DFT results

| Compound | Case | Method | Highest energy above the Pourbaix hull in the window pH 5 to 9, 0.6 V to 1 V [eV atom⁻¹] | Maximum fraction of atoms other than O and H dissolved or released as gas at pH 5 to 9 and 0.6 to 1 V [%] | Volume ratio of oxygen-containing solid products to the parent phase at its least stable point within pH 5 to 9 and 0.6 to 1 V | Maximum log₁₀ solubility (mol/kg) for pH 5–9 and potentials from 0.6 to 1 V |
|---|---|---|---|---|---|---|
| scheelite-type PbMoO₄ | pH: 5 9, window: concentration | a Pourbaix diagram (r2SCAN+U, with tabulated energies of ions and oxides) | 0.00 | 0.0 | 0.0 | -7.5 |